How well do first-principles methods describe Yb(OH)2Cl (P21/m)?

Volume. Calculations give 11.66 Å³/atom with DFT-r2SCAN, 11.34 Å³/atom with DFT-PBEsol, 11.3 Å³/atom with r²SCAN+rVV10 and 12.9 Å³/atom with MACE-MPA-0 (machine-learned potential). Experiment gives 11.44 Å³/atom (141 K, diffraction).